Calculated properties

- HfMoWO9 in P4mm: DFT (PBEsol) V/N 14.7 Å3/atom
- orthorhombic Hf2ZrIrAu2Al3 in Amm2, orthorhombic: r2SCAN meta-GGA V/N 17.9 Å3/atom
- (110)-oriented tetragonal Pd3CuIn2 surface in P4/mmm, tetragonal, 6.9 Å film: r2SCAN meta-GGA average nearest-neighbour interatomic distance 2.661 angstrom, film thickness t from the outermost nuclear positions 5.083 angstrom, closest atom–atom distance 2.584 angstrom
- Hg2Zn2STe3 in Cm, (010) surface, 8.7 Å film: HSE06 hybrid DFT calculated band gap Eg 1.92 eV
- tetragonal MoNi14Ge in P4/mmm, tetragonal, neutral Ni vacancy (VNi) (site 4 of 5), 32-atom cell, from the pure elements: DFT (PBEsol) E_form 1.31 eV
- orthorhombic Mo3Rh5 in Amm2, orthorhombic, neutral Rh vacancy (VRh) (site 3 of 3), 32-atom cell, Rh-rich: r2SCAN+rVV10 E_form 3.18 eV
- Y2RhPd in P4/mmm: HSE06 hybrid DFT density of electronic states g(E) within roughly 0.4 eV on either side of the Fermi level 0.468 states/eV per atom
- monoclinic TiMoS2Se2 in Pm, monoclinic: rVV10 density of electronic states g(E) within roughly 0.4 eV on either side of the Fermi level 0.296 states/eV per atom
- tetragonal U2PtC2 in I4/mmm, tetragonal, Sr-for-U substitution (SrU), 1 in 10: DFT-LDA density of electronic states g(E) within roughly 0.4 eV on either side of the Fermi level 1.858 states/eV per atom, spin polarisation in the vicinity of the Fermi level 40.76 %, net μ_spin per cell 8.262 μB, largest atomic spin magnetic moment 0.793 μB
- MgIn8, (001) film, about 10 Å thick, with Cd for the outermost In: HSE06 hybrid DFT (remark: doubtful) density of electronic states g(E) within roughly 0.2 eV on either side of the Fermi level 0.397 states/eV per atom
- cubic Ti6Ir7Al16 in Fm-3m, cubic, Mn-for-Ir substitution (MnIr) (site 1 of 2), 1 in 7: HSE06 hybrid DFT substitutional energy 3.38 eV
- monoclinic Y2SiMoO8 in C2, monoclinic, neutral Y vacancy (VY) (site 1 of 2), 24-atom cell: DFT (PBEsol) (remark: doubtful: it relaxed to a cell whose proportions differ from the given one's by over 8%) net μ_spin per cell 2.999 μB, largest atomic spin magnetic moment 0.485 μB
- cubic Y3NpH8 in Pm-3m, cubic: DFT-LDA (remark: not the ground state) V/N 11.2 Å3/atom
- Au8Ag3In2 in Cmmm: SevenNet-0 (machine-learned potential) (remark: without LO-TO splitting) highest phonon wavenumber at q = 0 (without LO–TO splitting) 149 cm-1
- (100)-oriented tetragonal CoAl3 surface in P42/mnm, tetragonal, 15.5 Å film: PET-OMat-S (machine-learned potential) E_surf 1.81 J/m^2
- HfZrO4 in I41md: HSE06 hybrid DFT calculated widest band gap in the vicinity of the Fermi level 5.948 eV, calculated highest occupied to lowest unoccupied eigenvalue gap 5.948 eV
- monoclinic Al6P3AsSb2 in Pm, monoclinic, neutral P antisite on the Al site (PAl) (site 5 of 6), 24-atom cell, from the pure elements: r2SCAN meta-GGA E_form 2.92 eV
- tetragonal CeRh2B2C in I4/mmm, tetragonal: DFT (PBEsol) formation energy per atom -0.61 eV atom⁻¹
- orthorhombic CsKSb3 in Fmmm, orthorhombic, neutral K vacancy (VK), 30-atom cell, from the pure elements: PET-OMat-S (machine-learned potential) E_form 1.65 eV
- orthorhombic MgGePAs in I212121, orthorhombic: PET-MAD-S 1.6 (machine-learned potential) V/N 23.4 Å3/atom
- (100)-oriented tetragonal Mn2CrCGe surface in I4/mcm, tetragonal, 5.2 Å film: SevenNet-l3i5 (machine-learned potential) E_surf 1.74 J/m^2
- rhombohedral VSn2Se6 in R-3, rhombohedral, ultrathin sheet, 1 layer: PBEsol+DMFT (remark: not the ground state) largest local d moment surviving at long times in the paramagnet 0.585 μB, largest instantaneous d-shell moment m_inst 1.879 μB, quasiparticle mass enhancement 1/Z 1.365
- MgIrZn2 in I4/mmm, (100) surface, 3.8 Å film: r2SCAN+SOC (remark: doubtful: it includes the strain energy of another functional's geometry) E_surf 1.20 J/m^2
- (100)-oriented orthorhombic Pb2SeTe surface in Pmmn, orthorhombic, 8.8 Å film: HSE12 calculated band gap Eg 1.45 eV [observed: bulk PbSe0.5Te0.5 (alloy, Fm-3m): band gap = 0.3 eV (300 K, optical gap)]
- (11-20)-oriented rhombohedral CaHfN2 surface in R-3m, rhombohedral, 11.4 Å film: HSE12s calculated band gap Eg 1.68 eV
- rhombohedral Sc2Se3 in R-3m, rhombohedral: SevenNet-0+D3(BJ) (machine-learned potential) bulk modulus B0 38 GPa
- AgAlSe2 in Pna21: DFT (PBEsol) effective mass of electrons 0.12 m₀
- (11-20)-oriented rhombohedral Ba2AuP surface in R3m, rhombohedral, 6.8 Å film: HISS+SOC IP 3.35 eV
- (010)-oriented orthorhombic Cr5MnRh6 surface in Cmmm, orthorhombic, 16.9 Å film: DFT (PBEsol) (remark: not the ground state; doubtful) work function 4.76 eV
- Ti2Nb2CN3 in P4mm, (110) surface, 4.3 Å film: r2SCAN meta-GGA work function 2.94 eV
- Cu2SnCl6, ultrathin sheet: r2SCAN meta-GGA lattice parameter a 6.410 angstrom, thickness between the outermost atoms 2.870 angstrom
- (100)-oriented tetragonal AgZnPO4 surface in I-4, tetragonal, 5.1 Å film: SCAN+rVV10 EA 4.47 eV